Within PBEsol, Al4PAs3 in Pmm2 is found to have a cell parameter a of 3.982 Å, a unit cell dimension b of 7.965 Å and a c of 5.631 Å.

The point defect Cl(O) (site 6 of 9) in rhombohedral tricalcium silicate (1 out of 15) was studied in PBEsol, where its cell parameter a equals 7.166 Å, its c equals 25.94 Å, its mean distance between the dopant and the closest atom equals 2.575 Å and its volume change per atom equals 5.611 %.

A slab cut parallel to the (100) plane of vanadium dioxide (ca. 11 Å thick) was studied in LDA, where its cell parameter a equals 2.723 Å, its unit cell dimension b equals 4.534 Å, its mean nearest-neighbor separation equals 1.825 Å and its separation of the outermost nuclei along the surface normal equals 11.01 Å.

Nb substituting for W in WMoO6 in Cmcm (1 in 4) was studied in PBEsol, where its cell parameter a equals 7.565 Å, its unit cell dimension b equals 7.901 Å, its c equals 7.532 Å, its avg. dopant–NN distance (5 neighbors) equals 1.930 Å and its volume change per atom equals 0.901 %.

As measured, HfRh3 (Pm-3m) has a = 3.912 Å (experimental value quoted from earlier work). Within r2SCAN, Cu3Au-type HfRh3 is found to have a cell parameter a of 3.915 Å.

LaRu3GeSi in P-6c2 was studied in PBEsol, where its cell parameter a equals 5.601 Å and its c equals 7.378 Å.

Within PBE, ordered In0.5Ga0.5N in R3m is found to have a cell parameter a of 3.392 Å, a c of 16.73 Å, a crystal density of 6.352 g/cc, a mean nearest-neighbor separation of 2.016 Å and a min. internuclear distance of 1.943 Å.

The point defect Ga(Cd) (site 4 of 4) in MgCd4Se3Te2 in Cm (1 out of 12) was studied in PBEsol, where its cell parameter a equals 14.54 Å, its unit cell dimension b equals 4.443 Å, its c equals 10.73 Å, its avg. dopant–NN distance (4 neighbors) equals 2.601 Å and its volume change per atom equals -0.282 %.

The point defect Hg(In) (next to 3 As and 1 P) in InGaPAs in P3m1 (1 out of 8) was studied in PBEsol, where its cell parameter a equals 4.039 Å, its c equals 13.53 Å, its avg. dopant–NN distance (4 neighbors) equals 2.562 Å and its volume change per atom equals -0.549 %.

NbWMo2S8 in P1 was studied in r2SCAN+D3(BJ), where its cell parameter a equals 3.213 Å, its unit cell dimension b equals 5.571 Å and its c equals 12.62 Å.

Within PBEsol, InAlPAs in R3m is found to have a cell parameter a of 4.080 Å, a c of 40.05 Å, a crystal density of 4.274 g/cc, a mean nearest-neighbor separation of 2.452 Å and a min. internuclear distance of 2.355 Å.

Within PBEsol, YGa3 in P6_3/mmc is found to have a cell parameter a of 6.217 Å and a c of 4.475 Å.

When YbSi (Cmcm) is measured, a = 4.19, c = 3.77 Å (on the paper's own axes) and the density is 8.169 g/cm³ (X-ray). Within PBEsol, CrB-type YbSi in Cmcm is found to have a cell parameter a of 4.426 Å, a unit cell dimension b of 10.53 Å, a c of 3.834 Å, a crystal density of 7.479 g/cc, a mean nearest-neighbor separation of 2.717 Å and a min. internuclear distance of 2.415 Å.

The point defect Pb(Zr) in HfZr2N3 in P-3m1 (1 out of 8) was studied in r2SCAN, where its cell parameter a equals 3.259 Å, its c equals 8.031 Å, its avg. dopant–NN distance (6 neighbors) equals 2.478 Å and its volume change per atom equals 3.602 %.

A sheet of BiSbS3 was studied in PBE, where its cell parameter a equals 6.926 Å, its unit cell dimension b equals 11.98 Å, its mean nearest-neighbor separation equals 2.708 Å, its separation of the outermost nuclei along the surface normal equals 6.583 Å and its average distance from S to its 3 nearest neighbors equals 2.781 Å.

Within PBE, Cl substituting for S in Ni3S2 in R32 (under -3% of biaxial strain in the (0001) plane, 12.5% Cl) is found to have a cell parameter a of 5.551 Å, a c of 7.393 Å, an avg. dopant–NN distance (6 neighbors) of 2.339 Å and a volume change per atom of 1.097 %.

Zn substituting for Hg in PbHgSTe in R3m (1 in 8) was studied in LDA, where its cell parameter a equals 4.737 Å, its c equals 18.18 Å, its avg. dopant–NN distance (4 neighbors) equals 2.621 Å and its volume change per atom equals -1.371 %.

Within r2SCAN, the point defect Zn(Pt) in platinum (1 out of 27) is found to have a cell parameter a of 3.938 Å, an avg. dopant–NN distance (12 neighbors) of 2.752 Å and a volume change per atom of -0.460 %.

Within PBE, TiTa3NbC5 in Imm2 is found to have a cell parameter a of 3.155 Å, a unit cell dimension b of 4.444 Å, a c of 15.76 Å, a crystal density of 11.18 g/cc, a mean nearest-neighbor separation of 2.213 Å and a min. internuclear distance of 2.197 Å.

Experimentally, AlN (P63mc) has a = 3.11, c = 4.979 Å (hexagonal) and a density of 3.26 g/cm³ (wurtzite, 300 K). Within PBEsol, aluminum nitride is found to have a cell parameter a of 3.115 Å, a c of 4.989 Å, a crystal density of 3.248 g/cc, a mean nearest-neighbor separation of 1.893 Å and a min. internuclear distance of 1.893 Å.

Cu2Ni3Sn2 in C2/m was studied in PBE, where its cell parameter a equals 11.54 Å, its unit cell dimension b equals 4.066 Å, its c equals 4.960 Å, its crystal density equals 7.893 g/cc, its mean nearest-neighbor separation equals 2.475 Å and its β (conventional cell) equals 102.2 deg.

Experimentally, BP (F-43m) has a = 4.538 Å (zinc blende, single crystal, 100 K, single-crystal XRD) and a density of 2.97 g/cm³ (cubic). c-boron phosphide was studied in PBE, where its cell parameter a equals 4.546 Å, its crystal density equals 2.953 g/cc, its mean nearest-neighbor separation equals 1.969 Å and its min. internuclear distance equals 1.969 Å.

Within PBEsol, ZnCr2O2Se2 in Cm is found to have a cell parameter a of 11.92 Å, a unit cell dimension b of 6.450 Å and a c of 6.642 Å.

Cd substituting for In (site 2 of 4) in In4AlP2As3 in R3m (8.33% Cd) was studied in PBE, where its cell parameter a equals 4.220 Å, its c equals 52.40 Å, its avg. dopant–NN distance (4 neighbors) equals 2.599 Å and its volume change per atom equals -0.446 %.

Experimentally, LaIrSi3 (I4mm) has a = 4.278, c = 9.831 Å (BaNiSn3 type, powder x-ray diffraction). LaIrSi3 in I4mm was studied in r2SCAN, where its cell parameter a equals 4.287 Å and its c equals 9.875 Å.

In the lab, Hf3Ge2 (P4/mbm) shows a = 7.06, c = 3.72 Å (U3Si2 type). Hf3Ge2 in P4/mbm was studied in PBEsol, where its cell parameter a equals 7.101 Å, its c equals 3.650 Å, its crystal density equals 12.28 g/cc, its mean nearest-neighbor separation equals 2.687 Å and its min. internuclear distance equals 2.620 Å.

Within PBE, the point defect F(O) (site 3 of 4) in ordered Ge0.25Si0.75O2 in P2/m (1 out of 32) is found to have a cell parameter a of 4.333 Å, a unit cell dimension b of 2.761 Å, a c of 8.696 Å, an avg. dopant–NN distance (3 neighbors) of 1.989 Å and a volume change per atom of 2.547 %.

A two-dimensional crystal of HfSn3Se8 was studied in PBEsol, where its cell parameter a equals 7.575 Å, its mean nearest-neighbor separation equals 2.685 Å, its separation of the outermost nuclei along the surface normal equals 3.191 Å and its average distance from Se to its 3 nearest neighbors equals 2.704 Å.

Within PBEsol, ordered PtGe0.5Si0.5 in Pmn2_1 is found to have a cell parameter a of 3.638 Å, a unit cell dimension b of 5.707 Å, a c of 5.983 Å, a crystal density of 13.12 g/cc, a mean nearest-neighbor separation of 2.457 Å and a min. internuclear distance of 2.419 Å.

Within PBE, the point defect In(Ni) (site 1 of 2) in FeNi5Ga2N2 in I4/mmm (with 20% indium) is found to have a cell parameter a of 5.876 Å, a c of 7.438 Å, an avg. dopant–NN distance (2 neighbors) of 2.590 Å and a volume change per atom of 14.16 %.

Within PBE+D3(BJ), the point defect P(Se) (next to 2 Ti and 1 Zr) in ZrTiSe2Te2 in Pm (1 out of 8) is found to have a cell parameter a of 6.212 Å, a unit cell dimension b of 3.680 Å, a c of 6.372 Å, an avg. dopant–NN distance (3 neighbors) of 2.447 Å and a volume change per atom of -1.033 %.

A slab cut parallel to the (110) plane of CoTi (ca. 8 Å thick) was studied in PBEsol, where its cell parameter a equals 2.931 Å, its unit cell dimension b equals 4.145 Å, its mean nearest-neighbor separation equals 2.448 Å and its separation of the outermost nuclei along the surface normal equals 6.352 Å.